DFT results

Task: estimate the DFT-r2SCAN result for the (001) surface of BiCoO3 [Pnma] (10.6 Å film).
Answer: calculated band gap 0.32 eV
In the lab, bulk BiCoO3 (tetragonal perovskite, P4mm) shows a band gap of 1.7 eV (powder, soft X-ray emission and absorption).

Q: What does DFT-HSE06 give for the hafnium zirconium niobium nitride Hf2ZrNbN4 [R-3m, rhombohedral]?
A: The calculated band gap is 0.00 eV.

Q: What does HISS give for a (001) slab of Mg2SiO4 (magnesium orthosilicate) [Fddd, orthorhombic] (film thickness 5.4 Å)?
A: The calculated band gap is 5.88 eV.
In the lab, bulk Mg2SiO4 (forsterite, Pnma) shows a band gap of 8.7 eV (300 K, normal-incidence specular reflectance).

Q: What does rMS-RPBEl give for K2MgGeS4 [C2, monoclinic]?
A: The calculated band gap is 3.56 eV.